Simulation summary

At the DFT (PBEsol) level, an Ag-on-Si substitution in silica (SiO2) [P6322] (substitution level 1/12) (remark: doubtful: the cell's symmetry or starting geometry may have kept it from a lower structure) shows a maximum local spin moment of 0.822 μB.
According to DFT (PBEsol), silicon carbide (SiC) [P3m1] (remark: doubtful: it includes the strain energy of another functional's geometry) has a formation energy of -0.04 eV per atom. In experiments on SiC (F-43m), the formation enthalpy is -73.1 kJ/mol, or -0.379 eV per atom (give or take 0.033, at 298 K).
At the r2SCAN meta-GGA level, the (11-20) surface of In4NAs3 [R3m] (8.1 Å film) (remark: doubtful: it includes the strain energy of another functional's geometry) shows a surface formation energy of 0.34 J m-2.
According to DFT (PBE), the ordered Ta0.25Nb0.75 (110) surface [Fm-3m] (4.7-Å-thick slab) has a mean NN distance of 2.707 Å, a film thickness measured between the outermost atomic centers of 2.213 Å and a minimum distance between any two atoms of 2.706 Å.